Calculated properties

Crystal & Space group & Case & Functional & Remark & Result & experiment \\
\hline
Hg₅MgSeTe₅ & P3m1 & -1.5% uniaxial strain parallel to [11̄00] & DFT (r2SCAN) & - & a-axis lattice constant 4.544 Å; c-axis length 22.49 Å; density 7.121 g/cm^3; mean nearest-neighbour distance 2.791 Å; shortest Mg–X distance (X in the first shell) 2.685 Å; longest Mg bond length in the first coordination shell 2.812 Å & - \\
Ge₂Si₇Sn₅ & R3m & - & DFT (r2SCAN) & doubtful: the gap is so narrow that the bands may be crossed or inverted & calculated band-gap energy 0.0 eV & - \\
CuNb₂ & I4/mcm & - & DFT (PBEsol) & - & 589 nm reflectivity 61.34 %; RI at 589 nm 2.929; optical constant k at λ = 589 nm 3.856; RI at 193 nm 1.104; optical constant k at λ = 193 nm 2.091 & - \\
S & P3₂21 & under biaxial strain of +4.5% in the (112̄0) plane, other dimensions fixed & DFT (r2SCAN) & - & hole eff. mass (directional harmonic avg.) 1.496 m0 & - \\
FeSn₄ & P4/mcc & - & DFT (PBEsol) & doubtful & density of states within about 0.2 eV of the Fermi energy 0.446 states/eV per atom & - \\
Cl₅O₂U₂ & Cmmm & - & DFT (PBEsol) & - & mean atomic volume 26 Å³/atom & - \\
CS14 & R-3m & at 1 GPa & rVV10 & - & lowest Γ-point phonon frequency excluding acoustic modes (imaginary reported as negative) 36.73 cm-1 & - \\
AgGaNiPd & Pmmm & - & DFT (r2SCAN) & - & 589 nm reflectivity 61.86 %; RI at 589 nm 2.726; optical constant k at λ = 589 nm 3.835; RI at 193 nm 1.407; optical constant k at λ = 193 nm 1.635 & - \\
PN9 & R-3 & - & r²SCAN+D3(BJ) & - & average electron effective mass 1.96 m0 & - \\
C₁₇H₂₂B₁₀ & P1̄ & - & HSE06+D3 & - & a-axis lattice constant 6.817 Å; cell length b 11.69 Å; c-axis length 12.68 Å; density 1.232 g/cm^3; mean nearest-neighbour distance 1.165 Å; shortest B–X distance (X in the first shell) 1.176 Å & a = 6.971, b = 11.76, c = 12.98 Å (single crystal, 293 K, single-crystal X-ray diffraction, on the paper's own axes) \\
MoV3O8 & P2/m & - & DFT (PBEsol) & - & average nearest-neighbor distance at the 6-coordinate Mo site 1.977 Å & - \\
C₃H₅N₃O₈ & Cmc2₁ & biaxially strained by -1.5% in the (001) plane & rVV10 & - & E(ε) − E(0) 0.640 meV atom⁻¹; ⟨σ_∥⟩ (tension positive) -0.611 GPa & - \\
CuNi₂PtRu₄ & P4mm & - & DFT (r2SCAN) & - & enthalpy of formation 0.2 eV per atom & - \\
Y3Pt2Hg3 & P-62m & - & SevenNet-0 (machine-learned potential) & - & enthalpy of formation -0.8 eV per atom & - \\
CaCd2SSe2 & Imm2 & - & DFT (r2SCAN) & - & bulk modulus 48 GPa & - \\
CoCuTi₂ & I4/mmm & - & DFT (r2SCAN) & - & density of states within about 0.2 eV of the Fermi energy 0.785 states/eV per atom; spin polarization near E_F 1.69 %; largest local spin magnetic moment μ_spin 0.763 Bohr magnetons & - \\
Y2TiCu6 & P6/mmm & - & DFT (r2SCAN) & doubtful & density of states within about 0.2 eV of the Fermi energy 0.853 states/eV per atom & - \\
CoNiPt₁₀ & P2/m & - & hybrid DFT (HSE06) & not the ground state & mean atomic volume 15 Å³/atom & - \\
BiNY₂ & P4/nmm & - & hybrid DFT (HSE06) & - & density of states within about 0.2 eV of the Fermi energy 0.037 states/eV per atom & - \\
ZnSnSSe & P63mc & -0.5% biaxial strain in the (0001) plane & hybrid DFT (HSE06) & - & calculated band-gap energy 1.3 eV & - \\
Ag₃SnSr₄ & Pmm2 & biaxially strained by +2% in the (001) plane & CHGNet 0.3.0 (machine-learned potential) & - & mean atomic volume 34 Å³/atom & - \\
Ag₂BaCuIn & I4mm & -3% uniaxial strain parallel to [001] & DFT (PBEsol) & - & density of states within about 0.2 eV of the Fermi energy 0.406 states/eV per atom; E(ε) − E(0) 2.452 meV atom⁻¹; uniaxial stress (+ tensile, − compressive) -1.267 GPa & - \\
Br₆CsTa & R3̄ & - & MS-PBEl & - & mean atomic volume 46 Å³/atom & - \\
SrRuO3 & Pnma & - & DFT (PBEsol) & - & density of states within about 0.4 eV of the Fermi energy 0.514 states/eV per atom; spin polarization near E_F -18.09 %; largest local spin magnetic moment μ_spin 1.124 Bohr magnetons & ordered moment = 1.4 μB (perovskite, for Ru, neutron diffraction) \\